According to r2SCAN, Na2SiSe3 (space group Ama2) has a density ρ of 3.31 g/cm^3 and a cohesive energy (E_coh) of 3.28 eV per atom. At the r2SCAN level, Sr2CdPb intermetallic (space group Fm-3m) shows a bulk modulus B0 of 31 GPa. Measurements on TlInS2 (layered, C2/c) find a smallest direct gap of 2.58 eV (10 K, absorption and reflection spectroscopy). At the PBE level, TlInS2 (space group R-3m) shows a computed smallest valence-to-conduction band separation at the same k-point of 1.01 eV. According to r2SCAN+U+rVV10, Fe5Br2Cl10 (space group P2/m) has a formation enthalpy of -1.1 eV per atom. According to r2SCAN, La4Co2Cu5Si8 (lanthanum cobalt copper silicide) (space group P-42m) has a total magnetic moment per atom of 0.0 μB per atom. According to r2SCAN+rVV10, LuTeI (space group R3m) has a total magnetic moment per atom of 0.0 μB per atom. In the lab, BaMg2Sb2 (P-3m1) shows a volume of 31.92 Å³/atom (diffraction). At the r2SCANh level, BaMg2Sb2 (barium magnesium antimonide) (space group P-3m1) shows a mean atomic volume of 32 A^3/atom. According to G0W0 with the Bethe-Salpeter equation (from r2SCAN), LiBeBO3 (space group Cc) (remark: estimated for the indirect exciton, with the direct one at 10.61 eV) has a computed optical energy gap from BSE on top of G0W0 of 10.35 eV. According to r2SCAN+rVV10, ReTeCl (space group P-1) has a formation enthalpy of -0.5 eV per atom. According to r2SCAN, Y2CuGe2 (yttrium copper germanide) (space group C2/m) (remark: the magnetic order is undecided) has a total magnetic moment per atom of 0.1 μB per atom. According to r2SCAN+rVV10, SrGa3Te4 (strontium gallium telluride) (space group P-6m2) has a formation enthalpy of -0.8 eV per atom. At the r2SCAN level, Ba3Mn2Fe2O8 (barium manganese iron oxide) (space group P1) shows a largest atom-resolved magnetic moment of 3.63 μ_B, a magnetisation μ0M of 0.00 T and a lowest energy among non-FM spin configurations, referenced to FM of -293.1 meV per magnetic atom.